Computed values

SevenNet-l3i5 (machine-learned potential) run on MnTiSr2O6 (P4/mmm) (remark: not the ground state) finished: volume = 12.0 Å³ per atom
DFT (PBEsol) run on luzonite-type In0.75Ga0.25As (P-43m), +3% (001) biaxial strain, out-of-plane dimension fixed finished: energy relative to the unstrained cell = 17.25 meV/atom, mean in-plane stress, positive in tension = 3.422 GPa
TPSS run on ordered Ga0.5Al0.5As (Cm), +0.8% uniaxial deformation along [100] finished: mean electron mass = 0.08 electron masses
PW91 run on Ge6STe5 (P1), +1% biaxial strain in the (001) plane finished: hole mass (harmonic mean over directions) = 0.173 m_e
PBE+D3(BJ) run on ScSbTe3 (R3m) finished: volume = 29.8 Å³ per atom
DFT-LDA run on MoTaSe4 (P-6m2) finished: density of states within about 0.2 eV of the Fermi level = 0.438 states/eV per atom
DFT (PBEsol) run on SnNiCuPd (Pmm2) finished: energy of formation = -0.24 eV per atom
PW91 run on ordered ZnS0.25Se0.5Te0.25 (Pmm2) finished: energy of formation = -0.58 eV per atom
DFT (PBE) run on yttrium niobate (YNbO4) (P2_1/c) (remark: doubtful: it includes the strain energy of another functional's geometry) finished: energy of formation = -3.06 eV per atom
DFT-LDA run on MgZnO2 (P4/mmm), +2% uniaxial strain along [100] (remark: without LO-TO splitting) finished: top optical phonon = 528 cm⁻¹
rSCAN run on MoNa2O3 (C2/m) (remark: doubtful: it includes the strain energy of another functional's geometry) finished: energy of formation = -2.00 eV per atom
DFT (PBE) run on CoMgO2 (Pmn2_1) (remark: doubtful: the gap is so narrow that the bands may be inverted) finished: mean electron mass = 0.27 electron masses
HSE06 hybrid DFT run on GaAl5P6 (P31m), -1.6% (0001) biaxial strain finished: calculated band gap = 2.41 eV
DFT-LDA run on Ga2PAs (P3m1), +1.6% uniaxial strain along [0001] finished: mean transverse strain = -0.250 %
PET-OMAD-S (machine-learned potential) run on ilmenite-type ZnGeO3 (R-3) finished: volume = 9.9 Å³ per atom
r2SCAN+rVV10 run on Sc2GeSiO7 (Cm), +1.6% (001) biaxial strain, out-of-plane dimension fixed (remark: doubtful) finished: hole mass (harmonic mean over directions) = 2.454 m_e
MACE-MPA-0 (machine-learned potential) run on ordered Cd0.5Hg0.5S0.5Se0.5 (P3m1), +1.6% uniaxial deformation along [0001] finished: energy relative to the unstrained cell = 1.400 meV/atom, uniaxial stress, positive in tension = 0.993 GPa
SevenNet-0 (machine-learned potential) run on SnPbBa2O6 (P4/mmm) (remark: without LO-TO splitting) finished: top optical phonon = 593 cm⁻¹
PET-OMat-S (machine-learned potential) run on BiBaO2Cl (Cmcm), +2% (001) biaxial strain finished: volume = 23.9 Å³ per atom
PET-MAD-S 1.6 (machine-learned potential) run on zinc-blende GaP (F-43m) finished: bulk modulus = 78 GPa [experiment: bulk modulus 88.3 GPa]
DFT (PBEsol) run on Sc2InAlN4 (P2/m) (remark: doubtful) finished: hole mass (harmonic mean over directions) = 0.447 m_e
PBE+U run on PbV4O8 (C2/m) finished: lattice constant a = 10.56 Å, lattice constant b = 5.928 Å, lattice constant c = 7.010 Å, β of the conventional cell = 120.2 °
DFT-LDA run on carbon (C) (Fd-3m), P = 6 GPa finished: calculated smallest direct gap = 5.662 eV [experiment: C (diamond, Fd-3m) at ambient pressure: smallest direct gap 7.3 eV (298 K)]
PET-MAD-S 1.6 (machine-learned potential) run on AlGa2In3P6 (P3m1) finished: elastic constant C44 = 31.75 GPa
DFT (PBEsol) run on MoLaNaO5 (P4/nmm) (remark: doubtful) finished: hole mass (harmonic mean over directions) = 2.163 m_e
rev-vdW-DF2 run on ordered HgSe0.2Te0.8 (I4/mmm) finished: bulk modulus = 49 GPa
GFN1-xTB (tight binding) run on wurtzite indium(III) phosphide (P6_3mc) finished: volume = 26.7 Å³ per atom [experiment: InP (F-43m): volume 25.27 Å³/atom (diffraction)]
DFT (PBE) run on Pd3Pt3Fe2 (P4mm) (remark: doubtful: it includes the strain energy of another functional's geometry) finished: energy of formation = -0.14 eV per atom
PET-MAD-S 1.6 (machine-learned potential) run on Ta2WCN2 (Amm2), +2.4% biaxial strain in the (100) plane finished: energy relative to the unstrained cell = 23.64 meV/atom, mean in-plane stress, positive in tension = 14.51 GPa
WC run on Al3AgCo2 (Cm) finished: density of states within about 0.2 eV of the Fermi level = 0.550 states/eV per atom
MACE-MPA-0 (machine-learned potential) run on Ag5InBiO6 (P312) finished: bulk modulus = 79 GPa
MACE-MPA-0 (machine-learned potential) run on AgVS2 (C2/m) finished: volume = 17.4 Å³ per atom